Simulation summary

- InSi2VO8 (I-4m2): GGA-PBE volume 10 Å³/atom
- monoclinic HfVO4 (Pc), -1% (001) biaxial strain: r²SCAN highest spin moment of any atom 1.008 μB, E_strained − E_unstrained 2.827 meV/atom, direction-averaged in-plane stress σip (positive for tension) -4.037 GPa
- beta1-NiZn (P4/mmm): PET-OMat-S (machine-learned potential) volume 12 Å³/atom; vs experiment: volume = 12.19 Å³/atom (diffraction)
- tetragonal TiMoCu2 (P4mm): EAM (force field) (remark: doubtful: it relaxed to a cell whose proportions differ from the given one's by over 8%) bulk modulus B0 127 GPa
- tetragonal BiCuSeO (P4/nmm), uniaxial strain ∥ [100]: +1.6%, transverse dimensions constant: GGA-PBE E_strained − E_unstrained 1.214 meV/atom
- TiSnS4, two-dimensional crystal: GGA-PBE unit cell dimension a 3.549 Å, lattice constant b 6.300 Å, average nearest-neighbour interatomic distance 2.485 Å, thickness d from the bottommost to the topmost atom 2.905 Å, shortest Sn–neighbor distance in the first coordination shell 2.551 Å, longest Sn–X distance (X = first-shell neighbor) 2.625 Å
- cubic Laves phase Au2Pb, (110) plane strained biaxially by +3.6%, remaining dimensions unchanged: r²SCAN direction-averaged in-plane stress σip (positive for tension) 5.710 GPa
- trigonal YLuO3 (P3m1): GGA-PBE calculated minimum direct band gap 4.048 eV